| compound | space group | system | method | remark | result | expt. |
|---|---|---|---|---|---|---|
| cubic YCo3B | Pm-3m | - | r²SCAN | - | bulk modulus B0 151 GPa | - |
| hexagonal CaYRu4 | P6_3mc | - | GGA-PBE | - | mass density 8.28 g/cc; formation energy with respect to competing phases 34 meV/atom; cohesive energy per atom 5.64 eV/atom; density of states at the Fermi energy 1.25 per eV per atom | - |
| Ni3SiSe | P21/m | - | r²SCAN+rVV10 | the magnetic order is undecided | magnetic moment per atom 0.1 μB/atom | - |
| tetragonal YZnSi | I-4m2 | non-spin-polarized | r²SCAN | - | heat of formation -0.7 eV/atom | - |
| orthorhombic AgGe4P3 | Amm2 | - | r²SCAN | - | mass density 4.74 g/cc; formation energy with respect to competing phases 46 meV/atom; cohesive energy per atom 3.56 eV/atom; density of states at the Fermi energy 0.117 per eV per atom | - |
| monoclinic Th3PaAl4 | Pm | - | r²SCAN | - | volume per atom 26 Å³ per atom | - |
| orthorhombic tellurium(IV) oxide (TeO2) | Pnma | - | HSE06 | - | calculated minimum direct energy gap 3.32 eV | TeO2 (alpha-TeO2 (paratellurite), P41212): smallest direct gap 3.79 eV (powder, diffuse reflectance spectroscopy) |
| rhombohedral Rb3I2 | R-3m | - | r²SCAN+rVV10 | - | volume per atom 59 Å³ per atom | - |